Simulation summary

Crystal & Symmetry & Case & Functional & Mean atomic volume [Å³ per atom] & expt. \\
\hline
monoclinic BaSnS$_{2}$ & P2$_{1}$/c, no. 14 & - & SevenNet-0 (machine-learned potential) & 31.5 & volume 28.57 Å³/atom (diffraction) \\
trigonal Al$_{3}$PAs$_{2}$ & P3m1, no. 156 & - & DFT (PBEsol) & 22.0 & - \\
trigonal TiMo$_{4}$Cr$_{3}$N$_{8}$ & P3m1, no. 156 & - & DFT (PBEsol) & 9.1 & - \\
tetragonal Sr$_{2}$TiSnO$_{6}$ & I4/m, no. 87 & at 4 GPa & DFT (PBE) & 12.7 & - \\
HgZnS2 & P3m1 & +1% uniaxial strain along [11-20] & DFT (PBE) & 23.5 & - \\
HfTi2VO8 & Cm & - & r2SCAN meta-GGA & 12.5 & - \\
SnPb2CGe2 & P3m1 & - & vdW-DF-C09 & 25.3 & - \\
Nb$_{2}$CAs MAX phase & P6$_{3}$/mmc, no. 194 & - & r2SCAN meta-GGA & 14.4 & - \\
rhombohedral IrAgCd$_{4}$Al$_{2}$ & R3m, no. 160 & - & DFT (PBEsol) & 19.1 & - \\
orthorhombic HfVCo$_{2}$Si$_{2}$ & Pmc2$_{1}$, no. 26 & - & DFT (PBE) & 13.3 & - \\
tetragonal CoNi$_{6}$Cu & P4/mmm, no. 123 & -0.8% uniaxial strain along [001] & EAM (force field) & 11.0 & - \\
rhombohedral Al$_{5}$BN$_{6}$ & R3, no. 146 & +1.2% uniaxial strain along [0001] & DFT (PBEsol) & 9.7 & - \\
rhombohedral CoMn$_{2}$SnO$_{6}$ & R3, no. 146 & - & DFT (PBE) & 10.8 & - \\
PdCoOSe & R3m & +0.75% uniaxial strain along [0001] & CHGNet 0.3.0 (machine-learned potential) & 14.9 & - \\
MnFe2Ni3 & Pmmm & +0.75% biaxial strain in the (100) plane & MEAM (force field) & 11.7 & - \\
cubic Be$_{2}$C (diberyllium carbide) & Fm$\bar{3}$m, no. 225 & -1.5% uniaxial strain along [111] & DFT (PBEsol) & 6.6 & unstrained Be2C (Fm-3m): volume 6.77 Å³/atom (diffraction) \\
wurtzite indium monoantimonide & - & -1% biaxial strain in the (11-20) plane & MACE-MPA-0 (machine-learned potential) & 35.7 & unstrained InSb (F-43m): volume 33.98 Å³/atom (diffraction) \\
half-Heusler yttrium platinum bismuth & - & - & DFT (PBE) & 25.5 & - \\
zinc-blende SnGe & - & -1% biaxial strain in the (110) plane & DFT-LDA & 27.8 & - \\
La2FeScO6 & P4/mmm & at 10 GPa & DFT (PBEsol) & 11.4 & - \\
tetragonal YLuAl2O6 & I-42m & 15 GPa & DFT (PBE) & 9.5 & - \\
orthorhombic Cd$_{4}$S$_{3}$Te & Amm2, no. 38 & +1% biaxial strain in the (010) plane & PET-OMat-S (machine-learned potential) & 28.9 & - \\
tetragonal K$_{2}$ClBr & P4/mmm, no. 123 & at 1.5 GPa & RPBE & 34.9 & - \\
tetragonal SnS$_{2}$ (stannic sulfide) & P4$_{2}$/mnm, no. 136 & - & PET-OMat-S (machine-learned potential) & 24.4 & - \\